Calculated properties

Ga₄PAs₂Sb (I-4), -3% uniaxial strain along [110]
functional: GFN1-xTB (tight binding)
volume per atom: 24 Å³/atom

PbTe₂ (I4/mcm)
functional: DFT-HSE06
volume per atom: 33 Å³/atom

BaIr₃B₂ (P6/mmm)
functional: DFT-PBEsol
volume per atom: 14 Å³/atom

YPdZn2Al (Imm2)
functional: DFT-HSE06
volume per atom: 19 Å³/atom

V₆Pd₂CuAu (Amm2)
functional: rev-vdW-DF2
volume per atom: 14 Å³/atom

ZrTiSi₄ (Amm2)
functional: DFT-PBEsol
volume per atom: 15 Å³/atom

Ti₂SSe₃ (P-1)
functional: rev-vdW-DF2
volume per atom: 22 Å³/atom

IrAsTe (Pmn2₁)
functional: PET-OMAD-S (machine-learned potential)
volume per atom: 21 Å³/atom

Ge3Si2C (P3m1), +1% biaxial strain in the (10-10) plane
functional: DFT-r2SCAN
volume per atom: 18 Å³/atom

In₂Al₂N₃As (Cmm2)
functional: MACE-MPA-0 (machine-learned potential)
volume per atom: 16 Å³/atom

Ca₂Mg₃Zn (R-3m)
functional: DFT-r2SCAN
volume per atom: 26 Å³/atom

Ag₄CuIn (P3m1)
functional: DFT-r2SCAN
volume per atom: 17 Å³/atom

BSi2As (I-42d), at 1.5 GPa
functional: PET-OMAD-S (machine-learned potential)
volume per atom: 16 Å³/atom

MoSi2-type Ti₂Pd (I4/mmm)
functional: r²SCAN+SOC
volume per atom: 16 Å³/atom
experiment: volume 16.00 Å³/atom (diffraction)

Ti₂SiGe₃ (Cm)
functional: DFT-r2SCAN
volume per atom: 15 Å³/atom

Fe₂CrCSn (P4/mmm)
functional: DFT-r2SCAN
volume per atom: 12 Å³/atom

OsSi₄As₄ (P1)
functional: PET-OMAD-S (machine-learned potential)
volume per atom: 19 Å³/atom

KInMoWO₈ (P3m1)
functional: PET-OMat-S (machine-learned potential)
volume per atom: 19 Å³/atom

CIN (R3m), at 1 GPa
functional: DFT (LDA)
volume per atom: 21 Å³/atom

Li₂CaI₄ (C2/m)
functional: PET-OMat-S (machine-learned potential)
volume per atom: 38 Å³/atom

Y₂O₃ (Pbcn)
functional: DFT-r2SCAN
volume per atom: 14 Å³/atom
experiment: Y2O3 (Ia-3): volume 14.91 Å³/atom (diffraction)

SnCdSe₂ (Pmmn)
functional: rVV10
volume per atom: 30 Å³/atom

Cs₂Sn₂Br₅I (Amm2)
functional: DFT-HSE06
volume per atom: 42 Å³/atom

PdCu7 (Fm-3m)
functional: DFT-PBEsol
volume per atom: 12 Å³/atom